PdAgCd2 (Fm-3m, No. 225) | r2SCAN, from the optical spectrum | intraband plasma frequency: 8.79 eV
RbAuTe (Pmma, No. 51) | r²SCAN | V/N: 39.4 Å3/atom; vs experiment: volume = 36.20 Å³/atom (diffraction)